Q: What does r²SCAN give for Mg2HfZr3In6 (I4mm) (at 4.5 GPa)?
A: The atomic volume is 20.9 Å³/atom.

Task: estimate the BEEF-vdW result for Y2SnN (R-3m).
Answer: atomic volume 21.0 Å³/atom

Q: What does GGA-PBEsol give for AgMg2AlTe4 (I-42m) (at 1.5 GPa)?
A: The atomic volume is 30.6 Å³/atom.

Task: estimate the HSE result for CdZn4Se4Te (R3m) (ε_biax = +1.6% in the (11-20) plane).
Answer: atomic volume 25.9 Å³/atom

Task: estimate the GGA-PBEsol result for NaAgPtF6 (P312).
Answer: atomic volume 15.3 Å³/atom

Task: estimate the HSE result for InAl2B2N5 (Imm2) (under uniaxial strain of -3% in the [001] direction).
Answer: atomic volume 9.0 Å³/atom

Task: estimate the PET-OMAD-S (machine-learned potential) result for CuAgGa2Br8 (C2).
Answer: atomic volume 30.9 Å³/atom

Task: estimate the HSE result for CaCu2Sn2 (C2/m).
Answer: atomic volume 21.5 Å³/atom

Q: What does GGA-PBEsol give for ZnGa2GeN4 (Pmm2)?
A: The atomic volume is 11.4 Å³/atom.

Q: What does OFR2 give for Hf2Pb (I4/mcm)?
A: The atomic volume is 22.4 Å³/atom.

Task: estimate the MACE-MPA-0+D3(BJ) (machine-learned potential) result for NaZnP (P-6m2).
Answer: atomic volume 19.9 Å³/atom

Q: What does rev-vdW-DF2 give for 1T-platinum disulphide (at 1.5 GPa)?
A: The atomic volume is 17.4 Å³/atom.
In the lab, PtS2 (P-3m1) at ambient pressure shows a volume of 18.26 Å³/atom (diffraction).

Q: What does HSE give for K2NaCuF6 (Fm-3m)?
A: The atomic volume is 14.1 Å³/atom.

Q: What does HSE give for HfNb2Mo (P4/mmm)?
A: The atomic volume is 18.3 Å³/atom.

Q: What does HSE03 give for Mn2Rh2BiSb (P-4m2)?
A: The atomic volume is 19.9 Å³/atom.

Q: What does GGA-PBEsol give for Nb2GaB (Cm)?
A: The atomic volume is 14.8 Å³/atom.

Task: estimate the PET-OMAD-S (machine-learned potential) result for CdZn2S3 (P3m1) (+1.6% biaxial strain in the (11-20) plane).
Answer: atomic volume 21.4 Å³/atom

Task: estimate the HSE result for Ti6BP2 (P-62m).
Answer: atomic volume 13.8 Å³/atom

Task: estimate the DFT-LDA result for CuAg2C3N3SeS2 (Cm).
Answer: atomic volume 19.9 Å³/atom

Task: estimate the r²SCAN result for Rb2AuBr3Cl (Amm2).
Answer: atomic volume 36.5 Å³/atom

Q: What does PET-OMAD-S (machine-learned potential) give for BiInTe3 (P2_1/m)?
A: The atomic volume is 33.3 Å³/atom.

Q: What does r²SCAN give for TaAl2 (Cmmm)?
A: The atomic volume is 15.9 Å³/atom.

Q: What does r²SCAN give for Ti2N2O (Cmc2_1)?
A: The atomic volume is 16.4 Å³/atom.

Task: estimate the HISS result for TiRuCoGa (F-43m).
Answer: atomic volume 12.7 Å³/atom